Simulation summary

Si4H, sheet, outermost H replaced by F by PBEsol → theoretical VBM–CBM gap 0.46 eV
W2MoSiGe5 (C2) by PET-MAD-S 1.6 (machine-learned potential) → bulk elastic modulus 173 GPa
GeSSe (P3m1), neutral vacant sulfur site (site 2 of 2), 24-atom supercell by PBE+D3(BJ) → electronic density of states near the Fermi level (within about 0.4 eV) 0.223 states/eV per atom
HfZrSe4 (hafnium zirconium selenide) (P-3m1), neutral vacant hafnium site, 24-atom supercell by PBE+D3(BJ) (remark: doubtful) → net magnetic moment of the simulation cell (spin only) 1.98 μB, maximum local spin moment 0.143 μB
half-Heusler ScNiSb, neutral vacant nickel site, 24-atom host supercell, chemical potentials taken from the elemental phases by r²SCAN+rVV10 (remark: doubtful: it includes the strain energy of another functional's geometry) → ΔE_f 1.09 eV
Co, (111) film, about 10 Å thick, with Fe for the outermost Co by vdW-DF → total DOS at the Fermi energy 1.550 states/eV per atom, spin polarisation near the Fermi level -68.14 %, maximum local spin moment 2.400 μB
A-Gd2O3(0001) slab, 11.7 Å thick by PBEsol → VBM depth below vacuum 5.85 eV
Pt5InAs (platinum indium arsenide) (P4/mmm) by PBE → a 4.059 angstrom, c 7.154 angstrom [measured: a = 3.998, c = 7.06 Å (powder XRD)]
CoCu3 (Pmmm), (110) surface, 8.1 Å film by PBEsol → γ_surf 1.82 J/m2
La4HfTi3O14 (lanthanum hafnium titanium oxide) (R-3m) by PBEsol → theoretical VBM–CBM gap 3.00 eV
CaMgS2 (calcium magnesium sulfide) (R-3m), (11-20)-oriented surface, 7.7 Å thick by vdW-DF-cx → electron affinity (EA) 2.61 eV
InAlO3 (indium aluminum oxide) (C2/m), (100)-oriented surface, 6.3 Å thick by PBE+D3(BJ) → electron affinity (EA) 4.19 eV
Sb2Se3 (Pnma), sheet, 2 monolayers by PBEsol+D3(BJ) → electron affinity (EA) 4.28 eV [measured: Sb2Se3 (Pnma): electron affinity 4.15 eV]
S (P3121), neutral oxygen interstitial, 24-atom host supercell, chemical potentials taken from the elemental phases by PBEsol → ΔE_f -1.09 eV
CaCo2P2 (calcium cobalt phosphide) (I4/mmm), (100)-oriented surface, 5.7 Å thick by PBEsol → electronic density of states near the Fermi level (within about 0.2 eV) 0.518 states/eV per atom, maximum local spin moment 0.000 μB
Sn4S5Se3 (R3m), neutral sulfur on the tin site (next to 3 S and 3 Se), 24-atom supercell by r2SCAN → average outward relaxation of the first-neighbor shell around the defect -0.102 angstrom, largest host-atom relaxation distance 0.125 angstrom
Ba3AlNbO7 (barium aluminum niobium oxide) (I4mm), neutral lithium interstitial, 24-atom supercell by PBEsol (remark: doubtful) → net magnetic moment of the simulation cell (spin only) 0.123 μB, maximum local spin moment 0.045 μB
Ga3Te2S (C2/m) by r²SCAN+D3(BJ) → V/N 28.2 Å3/atom
In4GaP5 (Cm), neutral In vacancy (site 2 of 4), 30-atom cell, from the pure elements by PBE (remark: doubtful) → ΔE_f 3.99 eV
pyrite-type PtSb2 (Pa-3), (111) surface, 7.5 Å film by PBE (remark: doubtful: the cell's symmetry or starting geometry may have kept it from a lower structure) → electron work function 4.54 eV
wurtzite GaAs(10-10) slab (P63mc), 10.5 Å thick by LDA (remark: doubtful: it includes the strain energy of another functional's geometry) → γ_surf 0.70 J/m2 [measured: GaAs (F-43m): surface energy 0.87 J/m² ((110) face, fracture energy, fracture experiments)]
CaZn3O4 (Amm2), (010) surface, 7.8 Å film by WC (remark: doubtful: the cell's symmetry or starting geometry may have kept it from a lower structure) → theoretical VBM–CBM gap 0.00 eV
Ga3Al3As3Bi2Sb(010) slab (Cm), 12.8 Å thick by LAK → electron affinity (EA) 3.68 eV
bcc Fe(111) slab (Im-3m), 8.9 Å thick by PBE+rVV10L → total magnetic moment per atom 2.34 μ_B/atom